Calculated properties

crystal & symmetry & system & measured & theory & remark & result \\
\hline
CaMgP2Se6 & - & neutral Se vacancy in a sheet, 30-atom cell & - & r2SCAN-L & - & calculated widest gap near the Fermi level 2.329 eV; calculated gap between filled and empty levels 2.329 eV \\
monoclinic Cs3KAu2P2 & Pm & V_P^0 (site 1 of 2), 32-atom simulation cell & - & DFT-PBEsol & - & calculated widest gap near the Fermi level 0.652 eV; calculated gap between filled and empty levels 0.000 eV \\
monoclinic RbTlCdSe2 & C2/m & P_Se (3-fold site), 1 of 12 replaced & - & r2SCAN+D4 & - & calculated widest gap near the Fermi level 0.980 eV; calculated gap between filled and empty levels 0.432 eV \\
Ga2Al4P3As3 & Pmm2 & - & - & r2SCANh & - & calculated widest gap near the Fermi level 2.103 eV; calculated gap between filled and empty levels 2.103 eV \\
rhombohedral gallium antimonide & R-3m & - & GaSb (cubic, F-43m): band gap 0.72 eV (300 K) & DFT-HSE06 & - & calculated widest gap near the Fermi level 0.557 eV; calculated gap between filled and empty levels 0.557 eV \\
hexagonal Ca2NI & P63/mmc & V_N^0, 32-atom simulation cell & - & DSH & doubtful: the run may have ended in a false, metastable or unconverged electronic or spin state & calculated widest gap near the Fermi level 2.003 eV; calculated gap between filled and empty levels 0.000 eV; net spin moment of the cell 0.500 μB; largest spin moment on one atom 0.020 μB \\
orthorhombic Ca2VN3 & Cmc21 & As_N (4-fold site), 1 of 18 replaced & - & M05-2X & - & calculated widest gap near the Fermi level 5.480 eV; calculated gap between filled and empty levels 5.480 eV \\
orthorhombic Sr2GeTe4 & Ama2 & Sb_Te (site 3 of 3), 1 of 16 replaced & - & DFT-HSE06 & doubtful & calculated widest gap near the Fermi level 0.390 eV \\
rhombohedral antimony(III) telluride & - & Co_Sb, 1 of 14 replaced & undoped Sb2Te3 (R-3m): band gap 0.3 eV (300 K) & DFT-HSE06 & - & calculated widest gap near the Fermi level 0.640 eV; calculated gap between filled and empty levels 0.640 eV \\
LiAlSi & F-43m & neutral Al vacancy, 48-atom cell & - & DFT-HSE06 & - & calculated widest gap near the Fermi level 0.323 eV; calculated gap between filled and empty levels 0.000 eV \\
IrSnSe & P21/c & Sb substituting for Sn, 1 in 12 & - & DFT-PBEsol & - & calculated widest gap near the Fermi level 0.436 eV; calculated gap between filled and empty levels 0.000 eV \\
In3NP2 & Cm & neutral In vacancy (site 4 of 6), 36-atom cell & - & DFT-HSE06 & - & calculated widest gap near the Fermi level 0.408 eV; calculated gap between filled and empty levels 0.000 eV \\
trigonal RbFeS2O8 & P-3 & V_O^0 (2-fold site), 36-atom simulation cell & - & DFT-HSE06 & not the ground state & calculated widest gap near the Fermi level 2.683 eV; calculated gap between filled and empty levels 2.683 eV; net spin moment of the cell 15 μB; largest spin moment on one atom 4.202 μB \\
wurtzite-derived Zn3MoN4 & - & - & - & HISS & - & calculated widest gap near the Fermi level 3.911 eV; calculated gap between filled and empty levels 3.911 eV \\
tetragonal ordered Mg0.625Cd0.375S & P-4 & Au_Cd (site 1 of 2), 1 of 6 replaced & - & DD-r2SCANH & - & calculated widest gap near the Fermi level 2.442 eV; calculated gap between filled and empty levels 0.000 eV; net spin moment of the cell 1 μB; largest spin moment on one atom 0.284 μB \\
wolframite-type nickel molybdate & - & - & band gap 1.7 eV (polycrystal, 295 K, optical reflectance edge); NiMoO4 (C2/m): ordered moment 1.62 μB (for Ni, 1.5 K, neutron powder diffraction) & DFT-HSE06 & - & calculated widest gap near the Fermi level 2.813 eV; calculated gap between filled and empty levels 2.813 eV; largest spin moment on one atom 1.715 μB \\
monoclinic NaP2SbS6 & P21 & Ge_P (site 1 of 2), 1 of 8 replaced & - & DFT-r2SCAN & - & calculated widest gap near the Fermi level 1.981 eV; calculated gap between filled and empty levels 0.323 eV \\
triclinic Na2ZrGe2SO6 & P1 & small pair separation & - & DFT-HSE06 & - & calculated widest gap near the Fermi level 4.595 eV; calculated gap between filled and empty levels 4.595 eV \\
triclinic In2Ga5As2Sb5 & P1 & - & - & DFT-HSE06 & - & calculated widest gap near the Fermi level 0.301 eV; calculated gap between filled and empty levels 0.301 eV \\
monoclinic MgAl4O7 & C2/c & - & - & DFT-HSE06 & - & calculated widest gap near the Fermi level 6.177 eV; calculated gap between filled and empty levels 6.177 eV \\
monoclinic Sr2ZnAsBi & P21/m & Ar_i^0, 30-atom simulation cell & - & revPBE0 & - & calculated widest gap near the Fermi level 1.395 eV; calculated gap between filled and empty levels 1.395 eV \\
triclinic Sc2BiSbTe6 & P1 & - & - & r2SCAN0 & - & calculated widest gap near the Fermi level 1.930 eV; calculated gap between filled and empty levels 1.930 eV \\
orthorhombic InGa2AsSb2 & Imm2 & - & - & DFT-HSE06 & - & calculated widest gap near the Fermi level 0.654 eV; calculated gap between filled and empty levels 0.654 eV \\
monoclinic ordered GaP0.75As0.25 & Cc & Si_P (site 1 of 3), 1 of 12 replaced & GaP0.75As0.25 (alloy, F-43m): band gap 2.12 eV (300 K, indirect, single-crystal epitaxial film, optical measurement) & MS-B86bl & - & calculated widest gap near the Fermi level 1.029 eV; calculated gap between filled and empty levels 0.000 eV \\
beta-magnesium molybdate & - & P_Mg (site 1 of 2), doped with 25% phosphorus & MgMoO4 (C2/m): optical gap 4.97 eV (the energy at which the edge's Urbach tails converge, from 100 to 500 K, by optical absorption, on a single crystal) & B3LYP & - & calculated widest gap near the Fermi level 2.164 eV; calculated gap between filled and empty levels 2.164 eV; net spin moment of the cell 1 μB \\
tetragonal Ba2AuInO4 & P4/mmm & - & - & mBJ & - & calculated widest gap near the Fermi level 2.912 eV; calculated gap between filled and empty levels 2.912 eV \\
RhF3 & Fd-3m & O substituting for F, 4.17% O & - & DFT-HSE06 & - & calculated widest gap near the Fermi level 2.467 eV; calculated gap between filled and empty levels 2.467 eV; net spin moment of the cell 1 μB; largest spin moment on one atom 0.560 μB \\
Ga3BAs4 & P1 & - & - & HISS & - & calculated widest gap near the Fermi level 1.465 eV; calculated gap between filled and empty levels 1.465 eV \\
NiCuC4N4 & - & V_C^0 in a sheet, 20-atom simulation cell & - & DFT-HSE06 & doubtful & calculated widest gap near the Fermi level 1.966 eV \\
monoclinic In5Al3P2As6 & Cm & C_P (next to 2 Al and 2 In), 1 of 4 replaced & - & DFT-HSE06 & - & calculated widest gap near the Fermi level 1.027 eV; calculated gap between filled and empty levels 0.000 eV \\
Zn6SeTe5 & Pm & neutral Te vacancy (site 1 of 5), 24-atom cell & - & r2SCAN0 & - & calculated widest gap near the Fermi level 2.076 eV; calculated gap between filled and empty levels 2.076 eV \\
lithium niobite (LiNbO2) & - & Co_Nb, 1 of 8 replaced & - & RS-DDH & - & calculated widest gap near the Fermi level 0.469 eV; calculated gap between filled and empty levels 0.469 eV; net spin moment of the cell 4 μB; largest spin moment on one atom 2.502 μB \\